* trigonal Cs3H2F [P-3m1]: HSE calculated lowest direct bandgap 3.931 eV
* MgHgSi2P4 [I-4]: r²SCAN mean atomic volume 21.0 Å3/atom
* tetragonal LiAgGa2Se4 (lithium silver gallium selenide) [I-4]: r²SCAN mean atomic volume 24.1 Å3/atom
* Ta3RuCN3 [Pm]: optPBE-vdW calculated band gap 0.00 eV
* trigonal MgCd3Te4 (magnesium cadmium telluride) [P3m1]: r²SCAN mean atomic volume 34.9 Å3/atom
* KPrS2 [R-3m]: HSE maximum local spin moment 1.975 Bohr magnetons
* SrZrO3 [Pnma]: r2SCAN+D3(BJ)-ATM+SOC mean atomic volume 13.8 Å3/atom [experiment: volume 13.79 Å³/atom (diffraction)]
* tetragonal Al5PSb4 [I-4]: GGA-PBEsol (remark: without LO-TO splitting) maximum zone-center phonon frequency (no LO-TO splitting) 391 cm⁻¹
* Au3Rh [Pm-3m]: LDA (VWN) (remark: doubtful) electronic DOS in a window of about ±0.2 eV centered on the Fermi energy 0.942 states/eV per atom
* monoclinic NbVAu2Al2 intermetallic [C2/m]: GGA-PBEsol magnetic moment per atom 0.28 μ_B/atom
* trigonal PtSi4C4Sn [P3m1]: HSE calculated band gap 0.00 eV
* tetragonal LaMo5 intermetallic [P4/mmm]: GGA-PBEsol bulk modulus B 156 GPa